* TeO2 (Fdd2), (010) surface, 10.6 Å film: HSE06 calculated lowest direct band-gap energy E_dir 4.831 eV [measured: bulk TeO2 (alpha-TeO2 (paratellurite), P41212): smallest direct gap = 3.79 eV (powder, diffuse reflectance spectroscopy)]
* SnGe5SeTe5 (P1), Ga substituting for Sn, 1 in 4: r²SCAN (remark: doubtful) substitution energy E_sub 0.3 eV
* Sc2ZrAl6 (No. 191), Ti_{Zr} defect, 1 in 6: MACE-MPA-0 (machine-learned potential) substitution energy E_sub 0.6 eV
* Zr2FeAl3 (No. 166), Sc_{Zr} defect, 1 in 8: GGA-PBEsol substitution energy E_sub 0.1 eV
* Nb3MoCo8 (No. 156), neutral V_{Nb} defect (next to 12 Co, 1 Mo and 3 Nb), 36-atom cell: SOGGA N(E) within ~0.4 eV of E_F 1.557 states/eV per atom, spin polarization around the Fermi energy -15.68 %, total spin magnetic moment of the cell 20.88 Bohr magnetons, largest single-site spin moment (m_max) 1.182 Bohr magnetons
* Ca5GaGe2 (No. 140), Si_{Ge} defect, 1 in 8: r2SCAN+SOC N(E) within ~0.4 eV of E_F 0.601 states/eV per atom
* Zr4C3Si (No. 194), neutral H_{i} defect, 64-atom cell, from the pure elements: HSE06 (remark: doubtful: it includes the strain energy of another functional's geometry) formation enthalpy 0.2 eV
* hcp aluminum (No. 194), Nb_{Al} defect, 5.56% Nb: LDA (remark: doubtful: the k-mesh, or the interpolation on it, may be too coarse) N(E) within ~0.4 eV of E_F 0.427 states/eV per atom
* Ni5Al2Ge (No. 12), Si_{Ge} defect, 1 in 4: r²SCAN N(E) within ~0.4 eV of E_F 0.551 states/eV per atom
* Sr2Ni3, thin film exposing the (100) face, about 8 Å thick, with Eu for the outermost Sr: r²SCAN spin polarization around the Fermi energy 50.32 %, largest single-site spin moment (m_max) 6.948 Bohr magnetons
* CuBiS2 (No. 166), (11-20) slab, 10.4 Å film: r²SCAN ionization potential (IP) 4.9 eV
* InAsS3, neutral V_{S} defect (next to 1 As and 2 In) in a sheet, 20-atom cell, from the pure elements: mBEEF (remark: doubtful: it includes the strain energy of another functional's geometry) formation enthalpy 1.4 eV
* ordered In0.5Ga0.5F3 (No. 148), (11-20) slab, 10.3 Å film: r2SCAN+D3(BJ)-ATM calculated lowest direct band-gap energy E_dir 4.230 eV
* Cu2CdSnTe4 (No. 121), Ir_{Cd} defect, 1 in 4: SevenNet-0 (machine-learned potential) substitution energy E_sub 1.2 eV
* cubic dititanium carbide: N12 N(E) within ~0.4 eV of E_F 0.555 states/eV per atom
* TaV2Ni (No. 40): HSE12s (remark: doubtful: it includes the strain energy of another functional's geometry) mixing enthalpy with respect to Pm-3n Ta3Ni and Pm-3n V3Ni 24.66 meV per atom
* SrAuCuGe2 (No. 119), Si_{Ge} defect, 1 in 10: GGA-PBEsol substitution energy E_sub -0.1 eV
* HfVO4 (No. 47), (001) slab, 10.0 Å film: GGA-PBEsol WF 6.9 eV
* ZrNbSn2Se8 (No. 6): r2SCAN+D3(BJ) cell volume per atom 26 Å3/atom
* β-Mn-type Mo3Al2C, Fe_{Mo} defect, 1 in 12: GGA-PBEsol N(E) within ~0.4 eV of E_F 0.648 states/eV per atom, spin polarization around the Fermi energy -4.88 %, total spin magnetic moment of the cell 1.898 Bohr magnetons, largest single-site spin moment (m_max) 1.626 Bohr magnetons
* NiB (Pnma), (010) surface, 8.9 Å film: GGA-PBEsol surface energy per unit area 2.8 J/m2
* spinel manganese dioxide, (001) slab, 4.0 Å film: r2SCAN+rVV10 (remark: not the ground state) magnetic moment per atom 1.0 μB/atom
* BeAg2SnTe4 (I-42m): HSE06 (remark: doubtful: it includes the strain energy of another functional's geometry) heat of formation -0.3 eV atom⁻¹
* Be3ZnO4 (No. 121), (100) slab, 10.0 Å film: r²SCAN surface energy per unit area 3.3 J/m2
* NaCl-type tin selenide, Pb_{Sn} defect, 1 in 16: r2SCAN+rVV10+SOC calculated E_gap (HOMO-LUMO) 0.176 eV
* Mg3BN3 (P63/m), (0001) surface, 4.5 Å film: PBEsol+D3(BJ) calculated band-gap energy 2.0 eV
* Pd5Au2Zn2 (No. 12), (001) slab, 11.3 Å film: GGA-PBEsol surface energy per unit area 1.6 J/m2
* RhPtPd4, thin film exposing the (001) face, about 13 Å thick (on the ordered crystal's own axes), with Cu for the outermost Pd: HSE12s (remark: doubtful) WF 4.6 eV
* ordered Zr0.6Ti0.4N (No. 71): GGA-PBEsol N(E) within ~0.2 eV of E_F 0.354 states/eV per atom, G_VRH 166.8 GPa, polycrystalline Young's modulus (Hill) 416.3 GPa, Hill-averaged Poisson ratio 0.248, v_L (polycrystal) 8.599 km s⁻¹, polycrystalline transverse sound velocity 4.980 km s⁻¹
* YCoSn (No. 62), (100) slab, 3.6 Å film: r2SCAN+rVV10 (remark: doubtful: the gap is so narrow that the bands may be crossed or inverted) calculated band-gap energy 0.0 eV
* Ir3Co4Pt (No. 99), (110) slab, 5.6 Å film: GGA-PBEsol surface energy per unit area 3.0 J/m2
* Ti2Pt2Pd (No. 127), (100) slab, 3.6 Å film: LDA WF 4.7 eV